ZnPdRuBa₂ (Imm2, orthorhombic), lattice parameters set to Ca₂RuPdZn values
functional: vdW-DF2
computed band-gap energy: 0.00 eV

RhYC (P4₂/mmc, tetragonal)
functional: HSE06
mean atomic volume: 16.5 Å³ per atom

CuAg2Sn4 (C2/m)
functional: GGA-PBEsol
remark: without LO-TO splitting
top zone-centre optical mode: 174 cm⁻¹

PbAg₂BaSSe₃ (Cm, monoclinic)
functional: GGA-PBEsol
optical reflectance for 589 nm light: 27.04 %
refractive index at 589 nm: 2.807
absorption index k at 589 nm: 0.946
refractive index at 193 nm: 1.394
absorption index k at 193 nm: 1.858

Lu2Cr2C3 (C2/m), -1.6% biaxial strain in the (100) plane
functional: GGA-PBEsol
remark: doubtful: the average over energy may be far from the value at the Fermi level itself, and can even change the other way
average DOS within approximately ±0.2 eV of the Fermi level: 0.529 states/eV per atom

Co₃Sc₄ (R3̄m, rhombohedral)
functional: AM05
remark: doubtful: it includes the strain energy of another functional's geometry
ΔE_f: -0.24 eV per atom

Ca2Pb (Pnma)
functional: LDA
remark: doubtful: it relaxed to a cell whose proportions differ from the given one's by over 8%
ΔE_f: -0.70 eV per atom
experiment: formation enthalpy = -51.5 kcal/mol (298 K)

ScY₅Sb₆ (C2/m, monoclinic)
functional: r²SCAN
ΔE_f: -1.35 eV per atom

ZnCd₅S₄TeSe (Pm, monoclinic)
functional: HSE06
computed E_g^dir: 1.266 eV

NaSc2SbO6 (R3)
functional: r²SCAN
conduction-band effective mass: 0.68 m_e

Zn₄FeMn (Immm, orthorhombic)
functional: MACE-MPA-0 (machine-learned potential)
remark: without LO-TO splitting
top zone-centre optical mode: 225 cm⁻¹

PdCs₂H₆ (Fm3̄m, cubic)
functional: LDA
computed band-gap energy: 3.06 eV

In₂Fe₅Si (Fmmm, orthorhombic)
functional: r²SCAN
remark: not the ground state; doubtful: it includes the strain energy of another functional's geometry
ΔE_f: 0.26 eV per atom

hexagonal yttrium fluorosulfide
functional: r2SCANh
computed band-gap energy: 3.64 eV

Sc₄S₃ (Cmmm, orthorhombic), [010]–[100] shear strain: +3.38%
functional: GGA-PBEsol
average DOS within approximately ±0.2 eV of the Fermi level: 0.466 states/eV per atom
strain-induced change in total energy: 2.562 meV per atom
shear stress τ: 1.316 GPa

CrMgF₅ (C2/c, monoclinic), ↑↓↑↓ spin order
functional: r²SCAN
largest on-site spin moment: 2.727 μB
E − E(FM start): 1.199 meV per Cr atom

C₁₈H₁₀Cl₂O₂S₂ (P1̄, triclinic), under uniaxial strain of +0.75% in the [100] direction
functional: HSE06+D3
computed E_g^dir: 2.088 eV
strain-induced change in total energy: -0.016 meV per atom
uniaxial tensile stress (negative in compression): 0.031 GPa
experiment: unstrained C18H10Cl2O2S2 (P-1): optical gap = 2.08 eV (295 K, optical spectroscopy)

C₃H₅NTe₂ (P1̄, triclinic)
functional: LDA
ΔE_f: 0.02 eV per atom

In₂NiIr₂Ti₃Si (Amm2, orthorhombic), ordered, space group Pm, 30% unlike pairs
functional: GGA-PBEsol
mean atomic volume: 15.3 Å³ per atom

platinum (Fm3̄m, cubic)
functional: r²SCAN
C44: 59.59 GPa
Hill-averaged Poisson ratio: 0.410
polycrystalline P-wave velocity: 4.035 km/s
polycrystalline transverse sound velocity: 1.578 km/s
Θ_D (elastic): 214.4 K
experiment: C44 = 76.5 GPa (single crystal, 300 K), Poisson's ratio = 0.38 (293 K), longitudinal speed of sound = 3.96 km/s (polycrystal, 293 K), transverse speed of sound = 1.7 km/s, Debye temperature = 230 K (fcc)

RhPtW₆ (P4/mmm, tetragonal)
functional: PBEsol+DMFT
long-time d-shell moment in the paramagnet (maximum over sites): 0.057 μB
largest instantaneous d-shell moment m_inst: 1.271 μB
quasiparticle mass enhancement: 1.015

Ga₂Co₅Mn (I4/mmm, tetragonal), (110) plane strained biaxially by +1%
functional: PET-OMat-S (machine-learned potential)
strain-induced change in total energy: 1.270 meV per atom
direction-averaged in-plane stress σ_ip (positive for tension): 1.746 GPa

Ca8BiSbTe4Br2 (C222)
functional: PET-OMat-S (machine-learned potential)
ΔE_f: -1.50 eV per atom

Pd₃Pt₃Lu₂ (Pmmm, orthorhombic)
functional: LAK
mean atomic volume: 17.6 Å³ per atom